GaCu2PdSc4 (R-3m, #166), neutral Cu_Pd center, 32-atom host supercell, chemical potentials taken from the elemental phases / r2SCAN+D3(BJ) / formation energy 1.4 eV
ordered Mg0.125Hg0.125Cd0.75S0.5Se0.5 (Pm, #6) / WC (remark: doubtful: it includes the strain energy of another functional's geometry) / formation energy -0.6 eV/atom
BeHgZnS3 (Imm2), (100) surface, 7.4 Å film / r²SCAN / ionization energy 5.7 eV
Nb7S12 (C2/m), sheet, 1 layer / vdW-DF3-opt2 (remark: doubtful: it includes the strain energy of another functional's geometry) / formation energy -1.3 eV/atom
HfZr3STe7 (P3m1) / optB88-vdW / density of states within about 0.4 eV of the Fermi level 0.325 states/eV per atom
3R-tungsten(IV) sulfide / rev-vdW-DF2 / volume 18 Å³/atom; vs lab value: volume 17.74 Å³/atom (diffraction)
wolframite-type magnesium wolframate / RS-DDH / calculated widest gap near the Fermi level 5.591 eV / calculated gap between filled and empty levels 5.591 eV; vs lab value: optical gap 4.17 eV (at an unstated temperature, by ultraviolet–visible spectroscopy, on a sample made by solid-state reaction)
copper(II) titanate (P-1, #2), P_O center (site 3 of 3), 1 out of 18 / r²SCAN / net spin moment of the cell 1 μB / largest spin moment on one atom 0.387 μB